First-principles data

Calculations on ordered Mg0.2Zn0.8O (I-4) (ε_biax = +2% in the (001) plane, all other strains zero) with DFT (PBEsol) yield an average electron effective mass of 0.18 m_e.
Calculations on iridium with DFT-LDA yield an incompressibility of 393 GPa. As measured, it has a bulk modulus of 355 GPa (fcc, 300 K).
Calculations on aluminum arsenide (+1% (111) biaxial strain) with WC yield a volume of 23.6 Å³/atom. As measured, unstrained AlAs (F-43m) has a volume of 22.67 Å³/atom (diffraction).
Calculations on cadmium telluride ([001] axis strained uniaxially by -0.5%) with r2SCAN meta-GGA yield a volume of 35.2 Å³/atom. In the lab, unstrained CdTe (F-43m) shows a volume of 34.01 Å³/atom (diffraction).
With r2SCAN meta-GGA, we obtain for Hf2KO6Sc (Amm2) a formation energy per atom of -3.45 eV atom⁻¹.
Calculations on BaSrO2 (R-3m) with DFT (PBEsol) (remark: without LO-TO splitting) yield a highest optical phonon frequency at Γ of 410 cm^-1.
Calculations on Ge4Si2Ti2W (C2) ([010] axis strained uniaxially by +2.4%) with r2SCAN meta-GGA yield a calculated band gap Eg of 0.00 eV.
With MACE-MPA-0 (machine-learned potential), we obtain for FeN2V (P-4m2) a wavenumber of the lowest-lying optical phonon at the Brillouin zone centre (negative if imaginary) of -44.77 cm^-1.